r2SCAN meta-GGA run on Au1 Ce1 Ge1 (10-12) [P6_3mc, #186] finished: surface energy γ = 1.07 J/m2
an optimally tuned hybrid with spin-orbit coupling run on Ca2SnO4 (calcium orthostannate) [Pbam, #55] finished: theoretical bandgap = 5.33 eV; vs measured: band gap 5.05 eV
a hydrogen-like model (on r2SCAN+rVV10's band mass) run on Ag2CdSnSeS3 [Cm], interstitial Ag (remark: a hydrogen-like estimate) finished: donor level below the CBM (DD-RSH-CAM) = 0.02 eV, deepest defect level from the nearest band edge (DD-RSH-CAM) = 0.02 eV
r2SCAN meta-GGA run on Tc1 Zn4 Zr5 [P4/mmm, #123] finished: bulk modulus B_0 = 123 GPa
DFT-LDA run on Ca2 In1 N4 P1 (110) [Pmn2_1, #31] finished: ionization energy = 3.09 eV
r2SCAN+D4 run on As2 Se1 [P-3m1, #164] finished: modulus of rigidity (G) = 24 GPa, E-modulus = 59 GPa
DD-r2SCANH with spin-orbit coupling run on zinc-blende ZnTe finished: theoretical bandgap = 2.27 eV; vs measured: band gap 2.39 eV (2 K)
r2SCAN meta-GGA run on Lu1 O8 Sc1 Ta2 [P2, #3] finished: cell volume per atom = 12.0 A^3/atom
r2SCAN meta-GGA run on Co4 Ga1 Ge3 [R3, #146] finished: modulus of rigidity (G) = 92 GPa, E-modulus = 234 GPa
r2SCAN+rVV10 run on Ge1 Te5 Zr4 (100) [C2/m, #12] finished: WF = 4.62 eV
r2SCAN meta-GGA run on Ni1 Zn3 [I4/mmm, #139] finished: modulus of rigidity (G) = 37 GPa, E-modulus = 101 GPa
r2SCANh run on AgGaSeS [Cc] finished: net magnetization = 0.00 μB/atom